Cd3Zn2S3Se2 [R3m, #160]
functional: HLE17
hole eff. mass (directional harmonic avg.): 0.446 m_0

RuNi [R-3m, #166]
functional: HSE
D(E) averaged from about 0.2 eV below to about 0.2 eV above EF: 0.699 states/eV per atom
average Fermi velocity: 6.478 10⁵ m/s

MgLaRh4 [F-43m, #216]
functional: r2SCAN+rVV10
D(E) averaged from about 0.2 eV below to about 0.2 eV above EF: 0.866 states/eV per atom

Hf3CO2 [Immm, #71]
functional: HSE
D(E) averaged from about 0.2 eV below to about 0.2 eV above EF: 0.246 states/eV per atom

Mg2ZnO3 [Immm, #71]
functional: GGA-PBEsol
formation enthalpy: -2.32 eV per atom

MgAg2SiSe4 [I-4, #82]
functional: HISS
me*: 0.19 m_0

Ta3NbRh4In2 [Amm2, #38], (010) biaxial strain, ε∥ = +1.6%, ε⊥ = 0
functional: r²SCAN
softest optical mode frequency at q = 0 (negative if unstable): 56.54 cm^-1

HP-Bi2O3, (0001) plane strained biaxially by -1.6%
functional: r²SCAN
remark: without LO-TO splitting
highest Γ-point phonon frequency: 571 cm^-1

MgHfZn4 [P6/mmm, #191]
functional: r2SCAN+D3(BJ)-ATM
formation enthalpy: -0.24 eV per atom

Nb4Ir4Ga2BiSb [I-4]
functional: MACE-MPA-0 (machine-learned potential)
softest optical mode frequency at q = 0 (negative if unstable): 86.27 cm^-1

Ca2MgO3 [P-3m1, #164]
functional: N12
elastic constant C13: 67.02 GPa
elastic constant C33: 261.2 GPa
elastic constant C44: 84.09 GPa
isotropic Poisson ratio (VRH): 0.244
polycrystalline longitudinal sound velocity: 8.126 km/s
transverse sound velocity vt of the polycrystalline aggregate: 4.730 km/s

1T-HfS2 [P-3m1, #164]
functional: r2SCAN+D3(BJ)
cell parameter a: 3.620 Å
c-axis lattice parameter: 5.864 Å
crystallographic density Dx: 6.055 g/cm³
nearest-neighbor distance averaged over all atoms: 2.534 Å
shortest S nearest-neighbour distance: 2.534 Å
first-shell S bond distance (max.): 2.534 Å
observed: a = 3.623 Å, density 6.03 g/cm³ (hexagonal, theoretical density)

SnHgSe2 [R3m, #160]
functional: DFT-LDA
elastic constant C13: 9.19 GPa
elastic constant C33: 52.19 GPa
elastic constant C44: 11.33 GPa
isotropic Poisson ratio (VRH): 0.247

Zr2CTe [P6_3/mmc, #194], using the Zr2BTe cell parameters
functional: r²SCAN
calculated bandgap energy: 0.00 eV

Ti3ZnAlIn [I4/mmm, #139]
functional: SevenNet-l3i5 (machine-learned potential)
transverse sound velocity vt of the polycrystalline aggregate: 2.452 km/s
elastic-constant Debye temperature TD: 320.1 K

NaTaO3 [R-3, #148]
functional: r²SCAN
remark: doubtful
c-axis component of the lattice thermal conductivity tensor at 300 K: 2.754 W/m·K

HGaO2 [R3m, #160]
functional: r²SCAN
cell volume per atom: 8.8 A^3/atom
observed: HGaO2 (Pnma): volume 8.22 Å³/atom (293 K, diffraction)

YZn3Cu2 [Cmmm, #65]
functional: PET-OMat-S (machine-learned potential)
cell volume per atom: 16.2 A^3/atom

δ-GaSe [P63mc], -1% uniaxial strain along [11-20]
functional: rVV10
strain energy: 0.643 meV/atom
tension-positive uniaxial stress: -0.808 GPa

Hf3Te2SeH3I3 [Cm, #8]
functional: r²SCAN
hole eff. mass (directional harmonic avg.): 0.633 m_0

AuZnGa [P-62m, #189]
functional: r²SCAN
D(E) averaged from about 0.2 eV below to about 0.2 eV above EF: 0.285 states/eV per atom

L12 TiAl3, (001) plane strained biaxially by +0.5%
functional: GGA-PBEsol
calculated bandgap energy: 0.00 eV
observed: unstrained TiAl3 (phase not stated): band gap 0 eV (metallic, no gap)

Ba2CuO2F2 [I4/mmm, #139], sheared by +3.6% between the [110] and [001] axes
functional: GGA-PBEsol
D(E) averaged from about 0.2 eV below to about 0.2 eV above EF: 0.105 states/eV per atom
strain energy: 1.605 meV/atom
shearing stress (τ): 0.922 GPa

Ba2AuSb [R-3m]
functional: PET-OMAD-S (machine-learned potential)
cell volume per atom: 33.6 A^3/atom